{"compound": "MnSbS2Br", "space_group": "C2/m, no. 12", "system": "spins alternating (001) planes", "method": "PBE", "remark": "doubtful: it includes the strain energy of another functional's geometry", "energy relative to the FM-initialized state [meV per Mn atom]": -32.83}
{"compound": "VWO5", "space_group": "Pmn21, no. 31", "system": "spins alternating (001) planes", "method": "PBE", "remark": "doubtful", "DOS near EF (about ±0.4 eV) [states/eV per atom]": 0.171}
{"compound": "D022 NbGa3", "method": "PBE", "V/N [Å³ per atom]": 16.1, "lab value": "volume = 15.69 Å³/atom (diffraction)"}
{"compound": "AlSb", "space_group": "F-43m", "system": "+1.6% uniaxial strain along [110]", "method": "PBE", "calculated Eg (direct) [eV]": 1.191, "lab value": "unstrained AlSb (zincblende, F-43m): smallest direct gap = 2.3 eV (0 K, at zone centre)"}
{"compound": "GaAlSb2", "space_group": "R3m, no. 160", "method": "PET-OMat-S (machine-learned potential)", "shear modulus (VRH average) [GPa]": 29.40, "Young's modulus (Voigt–Reuss–Hill average) [GPa]": 73.26, "C11 [GPa]": 92.33, "C12 [GPa]": 28.70, "C13 [GPa]": 23.06, "C33 [GPa]": 97.99}
{"compound": "TaWCo4", "space_group": "F-43m, no. 216", "system": "spins alternating (001) planes", "method": "LDA", "remark": "doubtful: it includes the strain energy of another functional's geometry", "energy relative to the ferromagnetically initialized state [meV per Co atom]": -2.21}
{"compound": "WMoSe4", "space_group": "P-6m2, no. 187", "method": "r2SCAN+rVV10", "remark": "doubtful: it includes the strain energy of another functional's geometry", "E_form [eV atom⁻¹]": -0.67}
{"compound": "HfZrS2Se2", "system": "sheet, +1.5% biaxial strain in its plane", "method": "r2SCAN", "CBM depth below vacuum [eV]": 5.14}
{"compound": "GdInN2", "space_group": "R-3m, no. 166", "system": "+2% biaxial strain in the (0001) plane", "method": "PBE", "net magnetization [Bohr magnetons per atom]": 1.75}
{"compound": "TlGeI3", "space_group": "R3m, no. 160", "method": "r2SCAN", "E_form [eV atom⁻¹]": -0.59}
{"compound": "TaNbMo2Se8", "system": "free-standing 2D crystal, +1.5% uniaxial strain in its plane, at right angles to a shortest lattice vector", "method": "PBE", "WF [eV]": 5.46}
{"compound": "SnGeSi2O8", "space_group": "Pm, no. 6", "method": "SevenNet-l3i5+D3(BJ) (machine-learned potential)", "V/N [Å³ per atom]": 9.3}
{"compound": "Pb3Zr2TiO9", "space_group": "Amm2", "method": "PBE", "hole effective mass mh* harmonically averaged over directions [m_e]": 0.585}
{"compound": "SrSnHf2O6", "space_group": "P4/mmm, no. 123", "method": "PET-OMAD-S (machine-learned potential)", "V/N [Å³ per atom]": 13.7}
{"compound": "wurtzite AlN", "system": "+0.5% biaxial strain in the (0001) plane", "method": "PBEsol", "unit-cell parameter a [Å]": 3.129, "c lattice constant [Å]": 4.968, "crystallographic density Dx [g cm⁻³]": 3.231, "mean nearest-neighbour (NN) spacing [Å]": 1.897, "smallest first-neighbour distance of aluminum [Å]": 1.897, "first-shell Al bond distance (max.) [Å]": 1.905, "lab value": "unstrained AlN (hexagonal, P63mc): density = 3.26 g/cm³ (theoretical); unstrained AlN (wurtzite, P63mc): a = 3.11, c = 4.98 Å"}
{"compound": "WMoS4", "system": "sheet", "method": "PET-MAD-S 1.6 (machine-learned potential)", "average in-plane Young's modulus Y2D [N/m]": 106.5}
{"compound": "RuPdZn2", "space_group": "Pmm2, no. 25", "method": "LDA", "remark": "without LO-TO splitting", "highest-frequency Γ mode without LO–TO splitting [cm-1]": 269}
{"compound": "PbPS3", "space_group": "P21/c, no. 14", "method": "PBEsol", "V/N [Å³ per atom]": 22.7}
{"compound": "CsCuI3", "space_group": "P63/mmc", "method": "PBEsol", "remark": "doubtful", "DOS near EF (about ±0.2 eV) [states/eV per atom]": 0.714}
{"compound": "Ga4SeS3", "space_group": "P3m1, no. 156", "system": "+0.8% biaxial strain in the (0001) plane", "method": "PET-MAD-S 1.6+D3(BJ) (machine-learned potential)", "E(ε) − E(0) [meV/atom]": 1.280, "average in-plane stress (tensile positive) [GPa]": 1.119}
{"compound": "rock-salt LiCl", "system": "at 6 GPa", "method": "r2SCAN", "hole effective mass mh* harmonically averaged over directions [m_e]": 1.169, "melting point [K]": 1662, "lab value": "LiCl (Fm-3m) at ambient pressure: melting point = 613 °C"}
{"compound": "CsKH2F4", "space_group": "I422, no. 97", "system": "+2.4% biaxial strain in the (001) plane", "method": "PBEsol", "unit-cell parameter a [Å]": 6.067, "c lattice constant [Å]": 7.204, "crystallographic density Dx [g cm⁻³]": 3.131, "mean nearest-neighbour (NN) spacing [Å]": 1.606, "smallest first-neighbour distance of cesium [Å]": 2.972, "first-shell Cs bond distance (max.) [Å]": 2.972}
{"compound": "Ta3NbC2N2", "space_group": "P3m1", "system": "+2% uniaxial strain along [0001], other dimensions held", "method": "PBE", "mean nearest-neighbour (NN) spacing [Å]": 2.069, "smallest first-neighbour distance of tantalum [Å]": 2.055, "first-shell Ta bond distance (max.) [Å]": 2.124}
{"compound": "K2Mn3O4", "space_group": "C2/c, no. 15", "method": "r2SCAN", "net magnetization [Bohr magnetons per atom]": 0.00}